Computed values

| compound | symmetry | case | functional | remark | net spin moment [μ_B/atom] | experiment |
|---|---|---|---|---|---|---|
| BiMn₂BaAs | No. 107 | - | v2-sregTM | not the ground state | 0.91 | - |
| SnCoIn₂ | No. 194 | - | r²SCAN+SOC | - | 0.29 | - |
| MnScRbCl₆ | No. 149 | - | TASK | - | 0.56 | - |
| BaFeSO | P21/m | - | r2SCAN | - | 0.00 | - |
| Ga₄Mn | No. 229 | - | MVS | - | 0.00 | - |
| Ce₂O₂S | No. 164 | in the unit cell of Sm₂O₂S | mTASK | - | 0.40 | - |
| copper molybdate-III | - | under biaxial strain of -3% in the (010) plane | LDA | not the ground state | 0.00 | - |
| orthorhombic gadolinium scandate | - | - | PBEsol+SOC | - | 1.39 | - |
| Heusler GaMnCo₂ | No. 225 | under biaxial strain of +2% in the (111) plane | PBEsol | - | 1.02 | GaMnCo2 (Fm-3m): net moment = 1.02 μB/atom (at 5 K, by SQUID magnetometry, on a single crystal) |
| VF₂Cl₂ | No. 13 | at a pressure of 6 GPa | MS1 | - | 0.20 | - |
| Sn₂Cu₂Eu | No. 12 | in the unit cell of CaCu₂Sn₂ | r2SCAN | - | 1.38 | - |
| Ni8AgAu | P2/m | - | HSE06 | doubtful: the cell isn't fully relaxed | 0.75 | - |
| AuPd₂V | No. 69 | - | r2SCAN | - | 0.00 | - |
| Fe3PdB2 | Fmm2 | - | PBEsol | - | 1.04 | - |
| ZnNiCoMn | No. 216 | - | HSE06 | - | 1.52 | - |
| Co₄La₂AsP₃ | No. 38 | - | PBEsol | - | 0.19 | - |
| FeIr2Rh | I-4m2 | at 6 GPa | PBEsol+SOC | - | 0.70 | - |
| manganese carbodiimide (MnCN₂) | No. 187 | - | HSE06 | - | 0.00 | - |
| CuAg₂Co | No. 123 | - | SCAN | - | 0.50 | - |
| uranium nitride bromide (UNBr) | No. 129 | - | PBEsol | - | 0.67 | - |
| PuCs₂BrCl₅ | No. 8 | - | PBEsol+U | - | 0.44 | - |
| Fe3N2 | I4/mmm | - | LDA (VWN) | not the ground state | 0.00 | - |
| Rh7Co | Fm-3m | - | PBEsol | not the ground state | 0.39 | - |
| CuCl₃ | No. 12 | -1.2% [001] uniaxial strain | r²SCAN+D4 | - | 0.00 | - |